Cr₂TiW₂N₅ (chromium titanium tungsten nitride) [P3m1], +2% biaxial strain in the (0001) plane
functional: OFR2
magnetic moment: 0.23 μB/atom

SnTiVN₄ (tin titanium vanadium nitride) [Cmc2₁]
functional: PET-OMat-S (machine-learned potential)
volume: 10.5 Å³/atom

LuTaS4 [P2/m], on the lattice of ScTaS4
functional: r2SCAN+D3(BJ)+SOC
calculated band gap: 0.15 eV

NaTl₂TaSe₄ (sodium thallium tantalum selenide) [I-42m]
functional: GAM
elastic constant C13: 9.44 GPa
elastic constant C33: 30.21 GPa
elastic constant C44: 3.04 GPa
Poisson's ratio (Hill average): 0.360
longitudinal speed of sound in a polycrystal: 2.042 km/s
transverse speed of sound in a polycrystal: 0.953 km/s

CuSO₄ (copper sulfate) [I-4]
functional: rMS-RPBEl
remark: doubtful: it relaxed to a cell whose proportions differ from the given one's by over 8%
magnetic moment: 0.17 μB/atom

Mn₂₁B₆As₂ [Fm-3m]
functional: DFT-PBE
formation energy: -0.18 eV/atom

Na₂TaNbO₆ (sodium tantalum niobium oxide) [R3]
functional: evGW@r2SCAN
calculated smallest direct gap: 4.978 eV

Y₂Ni₈SiGe [Immm], +2% biaxial strain in the (001) plane
functional: DFT-r2SCAN
volume: 13.9 Å³/atom

AuAgZn₂ intermetallic [Fm-3m]
functional: DFT-PBEsol
volume: 15.2 Å³/atom
observed: volume 15.60 Å³/atom (diffraction)

SrZrSe₃ (strontium zirconium selenide) [Pnma], -1% uniaxial strain along [001]
functional: DFT-r2SCAN
volume: 26.2 Å³/atom

MoSnO2 [P3m1]
functional: DFT (LDA)
volume: 12.9 Å³/atom

Al₂B₄PAs₅ [Cm]
functional: rSCAN
remark: doubtful: it includes the strain energy of another functional's geometry
formation energy: -0.12 eV/atom

Ba₂PbO₂S₂ [P2₁/m]
functional: mBJ
calculated band gap: 2.04 eV

Ge3Se2S [Amm2], +1.6% biaxial strain in the (001) plane
functional: DFT (LDA)
density of states within about 0.2 eV of the Fermi level: 0.069 states/eV per atom

Na₂InGaTe₄ (sodium indium gallium telluride) [Amm2]
functional: DFT-PBEsol
energy relative to the I-42m order: 6.037 meV/atom

NbMo2Se4Te2 [P3m1]
functional: DFT-HSE06
density of states within about 0.2 eV of the Fermi level: 0.320 states/eV per atom

CaPtPd₂ intermetallic [P4/mmm]
functional: DFT-PBEsol
lowest optical phonon at the zone centre (negative if imaginary): 121.2 cm⁻¹

SnGeSTe [Pm], -1.5% uniaxial strain along [010]
functional: r2SCAN0
calculated band gap: 1.43 eV

Sc₆WO₁₂ (scandium tungsten oxide) [R-3], at 4.5 GPa
functional: LAK
calculated band gap: 3.61 eV

In₂PbFeCl₆ (indium lead iron chloride) [R-3], -2.4% uniaxial strain along [11-20], other dimensions held
functional: MACE-MPA-0 (machine-learned potential)
energy relative to the unstrained cell: 1.966 meV/atom
uniaxial stress, positive in tension: -0.894 GPa

Cr₆FePt₅ intermetallic [Immm]
functional: PBEsol+DMFT
largest lasting moment of a d shell in the paramagnet: 1.142 μB
largest instantaneous moment of a d shell: 2.378 μB
mass enhancement of the quasiparticles: 2.036

Ni₂BC [Cc]
functional: DFT-PBEsol
density of states within about 0.4 eV of the Fermi level: 0.466 states/eV per atom
highest zone-centre vibration of the computed cell: 1089 cm⁻¹
energy relative to the Amm2 order: 23.68 meV/atom

CO2 [Pa-3]
functional: TM
remark: doubtful: it includes the strain energy of another functional's geometry
energy relative to the P42/mnm structure: -10.05 meV/atom

CaK₂I₄ (calcium potassium iodide) [C2/m]
functional: DFT-PBEsol
density: 3.647 g/cm³
mean distance to the nearest neighbour: 3.220 Å
lattice constant a: 15.02 Å
lattice constant b: 4.534 Å
lattice constant c: 9.646 Å
β of the conventional cell: 119.8 °